Compound; Space group; System; Method; Remark; Result; lab value
Cu3AgCl4; P-43m; -; GFN1-xTB (tight binding); -; electron effective mass 0.55 m_e; -
HfTi7N8; P2/m; -1% (100) biaxial strain; DFT (LDA); -; mean atomic volume 9.3 Å³ per atom; -
K2LiVS4; Fddd; +2% biaxial strain in the (001) plane; DFT (LDA); -; "harmonic mean of the directional hole effective masses 1.921 m_e; E(ε) − E(0) 2.531 meV/atom; mean in-plane stress σ∥ (positive = tensile) 0.840 GPa"; -
tetragonal perovskite PTO; -; -; SCAN; doubtful: it relaxed to a cell whose proportions differ from the given one's by over 8%; mean atomic volume 12.8 Å³ per atom; volume = 12.62 Å³/atom (298 K, diffraction)
Pt4Co2Ge3; Amm2; +1% (001) biaxial strain; DFT-PBE; -; "D(E) averaged from about 0.2 eV below to about 0.2 eV above EF 0.653 states/eV per atom; DOS spin polarization near EF -43.28 %; highest spin moment of any atom 0.820 Bohr magnetons; E(ε) − E(0) 1.204 meV/atom; mean in-plane stress σ∥ (positive = tensile) 1.383 GPa"; -
SrFeNO2; P4/mmm; -1% (001) biaxial strain; DFT-PBE; -; magnetic moment 0.43 μ_B/atom; -
CuAlTe2 (copper aluminum ditelluride); Amm2; -; r2SCAN+rVV10; -; "D(E) averaged from about 0.2 eV below to about 0.2 eV above EF 0.211 states/eV per atom; mean Fermi speed 9.179 10⁵ m/s"; -
Pb2SeTe; P4/mmm; -; GFN1-xTB (tight binding); -; lowest zone-center optical phonon frequency (negative if imaginary) -76.83 cm-1; -